Task: estimate the GGA-PBEsol result for a (110) slab of Ra2LaOsO6 in Fm-3m (12.2 Å slab) (remark: not the ground state).
Answer: density of states within about 0.2 eV of the Fermi level 0.359 states/eV per atom, spin polarisation near the Fermi level -25.03 % and largest spin moment on one atom 1.221 μB

Q: What does GGA-PBEsol give for a (11-20) slab of CoNi3Cu3 in R3m (4.9 Å slab)?
A: The density of states within about 0.2 eV of the Fermi level is 1.240 states/eV per atom, the spin polarisation near the Fermi level is -71.70 % and the largest spin moment on one atom is 1.884 μB.

Q: What does rev-vdW-DF2 give for a two-dimensional (2D) nanosheet of NbTi2SnS8 in C2 (thickness 1 layer)?
A: The density of states within about 0.2 eV of the Fermi level is 0.352 states/eV per atom.

Task: estimate the LDA result for a (001) slab of Zr3CoGe2 in Pnma (10.4 Å slab).
Answer: density of states within about 0.2 eV of the Fermi level 0.861 states/eV per atom

Q: What does LDA give for SrMnSb2 in P4/nmm (remark: not the ground state)?
A: The density of states within about 0.2 eV of the Fermi level is 0.793 states/eV per atom, the spin polarisation near the Fermi level is -9.45 % and the largest spin moment on one atom is 2.912 μB.
Experiment gives SrMnSb2 (orthorhombic Pnma) an ordered moment of 3.8 μB (for Mn, neutron diffraction).

Task: estimate the HSE result for a (100) slab of Sc4CS3 in I4/mmm (10.1 Å slab).
Answer: density of states within about 0.2 eV of the Fermi level 0.273 states/eV per atom

Q: What does r²SCAN give for a (110) slab of HfV2WN2 in P4mm (4.3 Å slab)?
A: The density of states within about 0.2 eV of the Fermi level is 0.887 states/eV per atom.

Task: estimate the r²SCAN result for a (001) slab of Nb6Mn5Ru in Immm (19.4 Å slab).
Answer: density of states within about 0.2 eV of the Fermi level 0.497 states/eV per atom

Q: What does GGA-PBEsol give for a (11-20) slab of MgZnIn in P-6m2 (11.6 Å slab)?
A: The density of states within about 0.2 eV of the Fermi level is 0.398 states/eV per atom.

Q: What does HISS give for a (110) thin film of YAu2In (roughly 7 Å in thickness, outermost Au sites occupied by Cu)?
A: The density of states within about 0.2 eV of the Fermi level is 0.459 states/eV per atom.

Q: What does HSE give for a (0001) slab of Nb2W5 in R-3m (12.9 Å slab)?
A: The density of states within about 0.2 eV of the Fermi level is 0.526 states/eV per atom.

Q: What does LDA give for a (0001) film of CrAl3 (about 9 Å thick)?
A: The density of states within about 0.2 eV of the Fermi level is 0.552 states/eV per atom, the spin polarisation near the Fermi level is 14.49 % and the largest spin moment on one atom is 1.978 μB.

Q: What does HSE give for a (10-11) slab of Ca3Mg4Y2 in P-3m1 (12.9 Å slab)?
A: The density of states within about 0.2 eV of the Fermi level is 0.777 states/eV per atom.

Q: What does r²SCAN give for the (11-20) surface of BaCu2In in R-3m (9.0 Å film)?
A: The density of states within about 0.2 eV of the Fermi level is 0.620 states/eV per atom.

Task: estimate the GGA-PBEsol result for a (100) thin film of TaNb2W2Mo (approximately 10 Å thick, indexed in the ordered unit cell, with Co on the outermost Mo sites).
Answer: density of states within about 0.2 eV of the Fermi level 1.061 states/eV per atom, spin polarisation near the Fermi level -9.40 % and largest spin moment on one atom 1.041 μB

Q: What does TASK give for a (10-10) slab of CaTaN2 in R-3m (5.4 Å slab)?
A: The density of states within about 0.2 eV of the Fermi level is 0.256 states/eV per atom.

Q: What does r²SCAN give for Ta2CN in P3m1?
A: The density of states within about 0.2 eV of the Fermi level is 0.549 states/eV per atom and the mean Fermi velocity is 3.801 10⁵ m/s.

Q: What does LDA give for a (11-20) slab of Y2Ga2Se in R-3m (6.1 Å slab)?
A: The density of states within about 0.2 eV of the Fermi level is 0.685 states/eV per atom.

Q: What does GGA-PBEsol give for VPtB in Cmcm?
A: The density of states within about 0.2 eV of the Fermi level is 0.571 states/eV per atom.

Task: estimate the HSE result for MgCu2In in Fm-3m.
Answer: density of states within about 0.2 eV of the Fermi level 0.175 states/eV per atom and mean Fermi velocity 15.10 10⁵ m/s

Task: estimate the r²SCAN+SOC result for a (111) slab of Y6Al2N in Fm-3m (21.9 Å slab).
Answer: density of states within about 0.2 eV of the Fermi level 0.867 states/eV per atom

Task: estimate the r²SCAN+SOC result for the (110) surface of Ta5Pd in P4/mmm (4.6 Å film).
Answer: density of states within about 0.2 eV of the Fermi level 1.205 states/eV per atom

Task: estimate the WC result for a (100) film of Ca2Ir2In (about 10 Å thick (on the ordered crystal's own axes)).
Answer: density of states within about 0.2 eV of the Fermi level 0.511 states/eV per atom

Q: What does r²SCAN give for a (010) slab of La5Ag4 in C2/m (8.0 Å slab)?
A: The density of states within about 0.2 eV of the Fermi level is 1.083 states/eV per atom.